Calculated properties

r2SCAN meta-GGA predicts that the Ag-Ta-Cu compound AgTaCu$_{2}$ (P-6m2) has a calculated E$_{gap}$ of 0.00 eV. PBE0 gives Sr3CaSe8 (P2) a calculated E$_{gap}$ of 2.15 eV. r2SCAN meta-GGA predicts that Rb2CaMgAs2 (P-4m2) has a calculated E$_{gap}$ of 1.61 eV. DD-r2SCANH predicts that AgCNTe (Cm) has a calculated E$_{gap}$ of 3.59 eV. HSE06 hybrid DFT gives SnAu$_{2}$MgSSe$_{3}$ (Cm) a calculated E$_{gap}$ of 0.68 eV. r2SCAN+D3(BJ)+SOC gives Zr3RuPt2 (P4/mmm) a calculated E$_{gap}$ of 0.00 eV. HSE06 hybrid DFT gives AlBNP (Pmc2$_{1}$) a calculated E$_{gap}$ of 1.65 eV. DFT (PBEsol) gives B2 MgAu (Pm-3m) (+2.25% biaxial strain in the (001) plane, other dimensions held) a calculated E$_{gap}$ of 0.00 eV. M06-SX predicts that the beryllium copper aluminum sulfide Be$_{2}$CuAlS$_{4}$ (I-42m) has a calculated E$_{gap}$ of 3.70 eV. M08-SO gives chalcopyrite zinc tin arsenide (I-42d) (-1.6% uniaxial strain along [001]) a calculated E$_{gap}$ of 1.90 eV. Experimentally, unstrained ZnSnAs2 (I-42d) has a band gap of 0.7 eV (polycrystal, thermal gap from Arrhenius slope of high-temperature conductivity). HSE06 hybrid DFT predicts that the strontium gold oxide SrAu$_{2}$O$_{4}$ (I4$_{1}$/a) (on the lattice of BaAu2O4) has a calculated E$_{gap}$ of 3.06 eV. PBEsol+DMFT predicts that the Ta-W-Cr compound Ta$_{4}$WCr (P4/mmm) has a calculated E$_{gap}$ of 0.00 eV. rev-vdW-DF2 predicts that the yttrium thallium selenide YTlSe$_{2}$ (P6$_{3}$/mmc) (+1% biaxial strain in the (0001) plane) has a calculated E$_{gap}$ of 1.19 eV. GLLB-SC predicts that In$_{3}$Cd$_{3}$P$_{3}$Se$_{2}$S (Cm) (at 1 GPa) has a calculated E$_{gap}$ of 1.45 eV. HSE06 hybrid DFT predicts that the Ti-Ta compound TiTa$_{4}$ (R-3m) (-1.2% biaxial strain in the (0001) plane) has a calculated E$_{gap}$ of 0.00 eV. r2SCAN meta-GGA gives MoSi (P4/nmm) (on the lattice of MoAl) a calculated E$_{gap}$ of 0.00 eV. HSE06 hybrid DFT predicts that the Co-Ag-Sn compound CoAgSn$_{4}$ (P4/mmm) has a calculated E$_{gap}$ of 0.00 eV. r2SCAN+D3(BJ) gives beta-aluminum titanate a calculated E$_{gap}$ of 3.47 eV. DFT (PBEsol) gives Cs3H2F (Immm) (-0.75% biaxial strain in the (001) plane) a calculated E$_{gap}$ of 2.60 eV. HISS predicts that the Lu-Ir compound LuIr (P6$_{3}$/mmc) (remark: doubtful: it relaxed to a cell whose proportions differ from the given one's by over 8%) has a calculated E$_{gap}$ of 0.00 eV. HSE06 hybrid DFT predicts that ordered CdS$_{0.75}$Te$_{0.25}$ (P3m1) has a calculated E$_{gap}$ of 0.74 eV. WC gives the Zr-Ru-Sn compound ZrRuSn (P-62m) (on the lattice of ZrRuAl) a calculated E$_{gap}$ of 0.00 eV. r2SCAN+SOC gives Mn2Ge (P63/mmc) (+0.5% biaxial strain in the (0001) plane) a calculated E$_{gap}$ of 0.00 eV. r2SCAN+D3(BJ)-ATM predicts that kotulskite (palladium monotelluride) (P6$_{3}$/mmc) has a calculated E$_{gap}$ of 0.00 eV. When PdTe (P63/mmc) is measured, the band gap is 0 eV (NiAs type, a metal, no gap). DFT (PBEsol) predicts that AlGa$_{3}$N$_{2}$As$_{2}$ (R3m) has a calculated E$_{gap}$ of 0.00 eV. B1WC gives Bi$_{3}$SbS$_{4}$Br$_{4}$ (P1) a calculated E$_{gap}$ of 2.21 eV. HISS gives the calcium gallium bismuth antimonide Ca$_{3}$Ga$_{6}$BiSb$_{2}$ (C2/m) a calculated E$_{gap}$ of 0.00 eV. DFT-LDA predicts that the potassium cadmium zirconium oxide K$_{2}$CdZrO$_{4}$ (I-4) has a calculated E$_{gap}$ of 2.67 eV. HSE06 hybrid DFT gives lead oxalate (PbC$_{2}$O$_{4}$) (C2/c) (on the lattice of SnC2O4) a calculated E$_{gap}$ of 4.41 eV. HISS+SOC predicts that In5N2As2Sb (R3m) has a calculated E$_{gap}$ of 0.00 eV. HSE06 hybrid DFT predicts that Pb2ScNbO6 (P4/mmm) (on the lattice of Pb2AlNbO6) has a calculated E$_{gap}$ of 2.11 eV. Experiment gives unstrained Pb2ScNbO6 (alloy, Pm-3m) a band gap of 3.2 eV (optical absorption edge). DFT (PBEsol) predicts that MoP2 (Cmc21) (-1.5% uniaxial strain along [100]) has a calculated E$_{gap}$ of 0.00 eV. Measurements on unstrained MoP2 (orthorhombic Cmc21) find a band gap of 0 eV (metallic, no gap).